Compound & Space group & Theory & Remark & Result & experimental value \\
\hline
Ni$_{12}$PtSb$_3$ & No. 123 & DFT (r2SCAN) & - & N(E$_F$) including spin-orbit coupling 0.88 per eV per atom & - \\
La$_2$PdGe & No. 38 & DFT (r2SCAN) & - & calculated bandgap 0.00 eV & - \\
Ba$_2$Al$_2$Ge$_2$P & No. 12 & DFT (r2SCAN) & - & bare conduction-electron plasma energy E$_p$ 2.70 eV; smallest principal Drude plasma energy ħω_p 1.88 eV; energy of the lowest plasmon mode 11.86 eV; solar absorptivity of the opaque material 61 %; light transmittance τ$_v$ of a 10 nm layer 38 %; width of the hyperbolic region 0.00 eV & - \\
RbTl$_2$In$_3$Br$_6$ & No. 12 & r2SCAN+rVV10 & - & average QTAIM charge of Rb 0.83 e; average QTAIM charge of Tl 0.66 e; average QTAIM charge of In 0.72 e; average QTAIM charge of Br -0.72 e & - \\
NaNp2F9 & Pnma & r2SCAN+U & - & Np 6d electron count per atom (filled states) 1.1; band center ε_6d − E$_{VBM}$ of occupied Np states -4.52 eV; Np 5f electron count per atom (filled states) 3.5; band center ε_5f − E$_{VBM}$ of occupied Np states -0.86 eV; F 2p electron count per atom (filled states) 5.5; band center ε_2p − E$_{VBM}$ of occupied F states -3.35 eV & - \\
AuGaSn$_3$ & No. 15 & DFT (r2SCAN) & - & principal EFG component V$_{zz}$ at the Ga site 4.72 ×10²¹ V/m²; gallium electric field gradient (EFG) asymmetry parameter 0.23; Ga NQCC (absolute value) 19.5 MHz; position of the highest-frequency peak in the gallium NQR spectrum 9.84 MHz & - \\
Ba$_2$Cu(PO$_4$)$_2$ & No. 12 & DFT (r2SCAN) & - & formation energy from the elements -2.68 eV per atom & - \\
C$_{34}$H$_{20}$CaO$_8$ & No. 2 & hybrid DFT (HSE06) & - & calculated bandgap 3.35 eV & - \\
Ca2TiRh4As3 & P-4m2 & DFT (r2SCAN) & - & compression modulus 134 GPa & - \\
C6H9N5Pd & P-1 & r2SCAN+rVV10 & - & V/N 9.5 A^3/atom & volume = 10.02 Å³/atom (150 K, diffraction) \\
Ni$_9$Cu$_2$Zn & No. 123 & r2SCAN + SOC & - & m$_L$(Cu) with spins along the c direction 0.002 Bohr magnetons; orbital moment μ$_L$ of Cu for spins parallel to the a axis 0.003 Bohr magnetons & - \\
K$_3$Ce$_2$EuO$_6$ & No. 12 & r2SCAN+U & - & plasma frequency ω$_p$ 0.26 eV; v$_F$,rms 0.17 ×10⁵ m/s; electrical resistivity times electron MFP 155 ×10⁻¹⁶ Ω m²; lowest Drude plasma frequency 0.11 eV; maximum plasma energy ħω_p 0.32 eV; figure of merit ρλ along the optimal transport axis 108 ×10⁻¹⁶ Ω m² & - \\
NdZn2 & Imma & DFT (r2SCAN) & - & ε′(633 nm) -4.9; dielectric loss factor ε″ at 633 nm wavelength 18 & - \\
Mg$_2$CuGa$_3$ & No. 25 & DFT (r2SCAN) & - & V/N 17.1 A^3/atom & - \\
In$_2$Nb$_6$VCl$_{18}$ & No. 148 & r2SCAN+U & - & Nb NQCC (absolute value) 55.3 MHz; position of the highest-frequency peak in the niobium NQR spectrum 9.22 MHz; principal EFG component V$_{zz}$ at the V site -0.143 ×10²¹ V/m²; vanadium electric field gradient (EFG) asymmetry parameter 0.00; V NQCC (absolute value) 0.180 MHz; position of the highest-frequency peak in the vanadium NQR spectrum 0.039 MHz & - \\
KUBr$_5$ & No. 15 & hybrid DFT (HSE06) & - & calculated bandgap 3.21 eV & - \\
SrGeSe$_2$ & No. 31 & r2SCAN + SOC & - & energy separation of the spin-split valence bands 83 meV; SOC-induced conduction-band spin splitting 49 meV & - \\
Sc$_4$RuIr$_2$Sn & No. 166 & DFT (r2SCAN) & - & 3d-projected local density of states at the Fermi level per eV per scandium atom 0.18; 4d-projected local density of states at the Fermi level per eV per ruthenium atom 0.32; 5d-projected local density of states at the Fermi level per eV per iridium atom 0.33; 5s-projected local density of states at the Fermi level per eV per tin atom 0.059; 5p-projected local density of states at the Fermi level per eV per tin atom 0.13 & - \\
V$_2$RhPt & No. 123 & DFT (r2SCAN) & metallic, and in good metals electrons carry most of the heat & Pugh's ratio B/G 1.90; compressional wave velocity 5.63 km/s; transverse wave speed c$_T$ 3.13 km/s; average sound velocity 3.49 km/s; T$_{Debye}$ 432 K; minimum phonon thermal conductivity 1.1 W m-1 K-1 & - \\
C$_{12}$H$_{32}$N$_2$O$_9$ & No. 5 & r2SCAN+rVV10 & - & second-order elastic constant C$_{46}$ -0.7 GPa & - \\
PtGa$_2$I$_4$Br$_4$ & No. 12 & r2SCAN+rVV10 & - & I NQCC (absolute value) 1031 MHz; position of the highest-frequency peak in the iodine NQR spectrum 299 MHz & - \\
LuRh3B2 & P6/mmm & DFT (r2SCAN) & - & shear modulus G 115 GPa; Young's modulus 295 GPa; transverse contraction ratio 0.29; theoretical density 10.9 g/cm^3; bulk modulus −V(∂P/∂V) 232 GPa; universal elastic anisotropy index 0.20 & - \\
La(CN$_2$)F & No. 63 & DFT (r2SCAN) & - & second-order elastic constant C$_{44}$ 53.6 GPa; second-order elastic constant C$_{55}$ 57.7 GPa; second-order elastic constant C$_{66}$ 35.4 GPa & - \\
Ni$_2$ZnGa$_2$ & No. 164 & DFT (r2SCAN) & - & compression modulus 140 GPa & - \\